At the r2SCAN level, AgGe2O12Sc2Sr2V (space group C2/c, monoclinic) shows a density of 4.60 g/cc, a formation energy with respect to competing phases of 64 meV/atom and a cohesive energy per atom of 5.73 eV/atom. At the r²SCAN+U level, Ba2CuO6Te (space group P-1, triclinic) shows a shear modulus of 45 GPa and a Young's modulus E of 117 GPa. At the r²SCAN+DMFT at 600 K with a fixed double counting level, Fe3GeMg2N8Si2 (space group P1, triclinic) shows a relative change in resistivity for a tenfold reduction in the assumed scattering rate of 15 %, a paramagnetic-state power factor at 600 K from dynamical mean-field theory of 0.2 μW/(cm K²) and a κe(600 K) from paramagnetic DMFT of 1.0 W m⁻¹ K⁻¹. At the r²SCAN+U level, Mn2V3F10 (space group C2/m) shows an average volume per atom of 12.8 Å³/atom. At the r²SCAN+rVV10 level, Na3O7W2 (space group P42/mnm, tetragonal) shows an E_form of -2.31 eV/atom. At the AMSET without the carriers' screening of phonons (r²SCAN's bands fitted to HSE06's, with spin-orbit coupling) level, AgGa5S8 (space group P-42m, tetragonal) shows a fraction of hole scattering due to polar phonons in the pure crystal at 600 K of 89 %, a ratio of the maximum p-type power factor along the best axis to the worst-axis power factor at the same carrier concentration (AMSET, 600 K) of 133.7, a peak thermoelectric power factor (PF) for holes along the most favorable axis calculated with AMSET at 600 K of 12.9 μW/(cm K²), a σ (p = 10¹⁹ cm⁻³, 600 K, AMSET) of 5 S/cm and an AMSET-calculated mobility at 600 K for a hole concentration of 10¹⁹ cm⁻³ of 3 cm² V⁻¹ s⁻¹. At the r2SCAN level, Gd2O2Te (space group I4/mmm, tetragonal) shows an average volume per atom of 19.8 Å³/atom. Experimentally, it has a volume of 19.67 Å³/atom (diffraction). According to r²SCAN+rVV10, Dy4HfMg2O12Zr (space group P-1, triclinic) has a shear modulus of 85 GPa and a Young's modulus E of 218 GPa. At the r2SCAN level, Ag3Al3Zn5 (space group P3m1, trigonal) shows a density of 7.11 g/cc, a formation energy with respect to competing phases of 22 meV/atom and a Fermi-level density of states of 0.27 per eV per atom. According to r²SCAN+U, CuNaO2 (space group Cmcm, orthorhombic) has a density of 4.33 g/cc and a formation energy with respect to competing phases of 9 meV/atom. At the r2SCAN level, Al2Si4Y3Zn2 (space group P63/mmc, hexagonal) shows an average volume per atom of 19.7 Å³/atom. According to the Boltzmann equation for a metal (r²SCAN, scaled by Ziman's formula, with PBEsol's spin-orbit correction), Al5Hf2Si (space group P-4m2, tetragonal) (spin-orbit: if heavy) has a phonon contribution to the resistivity at 77 K from Ziman's formula with the r2SCAN functional and any spin-orbit coupling (SOC) correction of 1.38 μΩ cm. At the r²SCAN+rVV10 level, GaGe2SbTe6 (space group R3, rhombohedral) (temperature: 300) shows a r2SCAN Boltzmann-transport lattice thermal conductivity κl along the best-conducting direction at room temperature of 1.51 W m⁻¹ K⁻¹, a r2SCAN-BTE orientationally averaged lattice thermal conductivity at room temperature in the isotopically pure limit of 1.23 W m⁻¹ K⁻¹, a τ_4ph⁻¹/τ_tot⁻¹ for heat-carrying modes (r2SCAN-BTE, T = 300 K) of 5.0 %, a Λ at κ_cum/κL = 0.5 (r2SCAN phonon BTE, 300 K) of 37.5 nm, an a-axis lattice thermal conductivity at room temperature (r2SCAN, phonon BTE) of 1.51 W m⁻¹ K⁻¹ and a component of the lattice thermal conductivity tensor along b at room temperature (DFT-r2SCAN, BTE) of 1.51 W m⁻¹ K⁻¹. According to r2SCAN, Ag2P2Si (space group I-42d, tetragonal) has a shear modulus of 41 GPa and a Young's modulus E of 108 GPa. According to optB86b-vdW, GeS2 (space group P42/nmc, tetragonal) has an average volume per atom of 22.2 Å³/atom. Measurements on GeS2 (I-42d) find a volume of 22.88 Å³/atom (diffraction). According to HSEsol, CaCu2O3 (space group Cmmm) has a calculated E_gap of 2.92 eV. At the Boltzmann equation in r²SCAN+rVV10 level, 4H-AlN (space group P63mc, hexagonal) shows a fractional contribution of intermode tunnelling to κph at room temperature from the phonon Boltzmann equation in r2SCAN of 0.12 %, a lattice thermal conductivity anisotropy ratio κ_max/κ_min at room temperature (BTE, r2SCAN) of 1.24, a minimum over directions of the lattice thermal conductivity κl at room temperature from r2SCAN Boltzmann transport of 212.83 W m⁻¹ K⁻¹, a ⟨Γ/ω⟩ (phonon BTE, r2SCAN, 300 K) of 0.18 %, an isotropic average of the lattice thermal conductivity tensor at room temperature (Boltzmann transport, r2SCAN meta-GGA) of 246.51 W m⁻¹ K⁻¹ and an orientationally averaged lattice contribution to the thermal conductivity for a crystallite size of 20 nm at room temperature (vdW-corrected r2SCAN) of 31.7 W m⁻¹ K⁻¹. Experimentally, AlN (2H, P63mc) has a thermal conductivity of 2.85 W/(cm K). At the r²SCAN, from the Fermi surface level, NTi3 (space group R-3c, rhombohedral) shows a direction-averaged plasma frequency of 2.75 eV. According to r2SCAN, a (0001)-oriented B4Li2Mg3Sn surface (space group P-3m1, trigonal) has an E_surf of 0.74 J/m^2. At the isotropic Eliashberg theory in r²SCAN level, Nd3Th (space group Pm-3m, cubic) shows an isotropic Eliashberg Tc of 7.0 K. At the r2SCAN level, CdMgS2 (space group I-42d, tetragonal) shows a bulk modulus K of 60 GPa. According to r2SCAN, C3Nb2Zr (space group I4/mmm, tetragonal) has a shear modulus of 201 GPa and a Young's modulus E of 488 GPa. According to r2SCAN, BaH6O6Sn2 (space group R-3, rhombohedral) has a shear modulus of 5 GPa and a Young's modulus E of 13 GPa. At the r2SCAN level, B2F2O7P2 (space group P1, triclinic) shows a magnetic moment of 0.00 μB/atom. At the r2SCAN level, CaIn2NaS4 (space group Imma, orthorhombic) shows a density of 3.94 g/cc, a formation energy with respect to competing phases of 133 meV/atom, a cohesive energy per atom of 3.68 eV/atom and a Fermi-level density of states of 0.21 per eV per atom. According to r²SCAN+rVV10, the (211) surface of Au3AsS3 (space group P-43m) (remark: perhaps lowered by a distortion) has an E_surf of 0.46 J/m^2. According to r2SCAN, HfN4TaTi2 (space group P-3m1, trigonal) (nonmagnetic calculation) has an E_form of -1.73 eV/atom. At the r2SCAN level, MgAg2SiPo4 (space group I-4) shows a shear modulus of 11 GPa and a Young's modulus E of 29 GPa. At the r2SCAN level, Cu2GeHgS3Se (space group Cm, monoclinic) shows an average volume per atom of 20.7 Å³/atom. At the r²SCAN+U level, Ni13VO16 (space group P4/mmm) shows a bulk modulus K of 181 GPa. At the r2SCAN level, a (321)-oriented CdSiTe4Tl2 surface (space group I-42m, tetragonal) shows an E_surf of 0.24 J/m^2. At the Meep, on r²SCAN with the gap of HSE06 level, Ag2KPS4 (space group I-42m, tetragonal) (gap: HSE06, wavelength: 193, period: 100, width: 30, height: 150) shows a wire-grid PER at 193 nm of 32.6 dB and a transmittance of the wire-grid polariser at a wavelength of 193 nm of 27 %.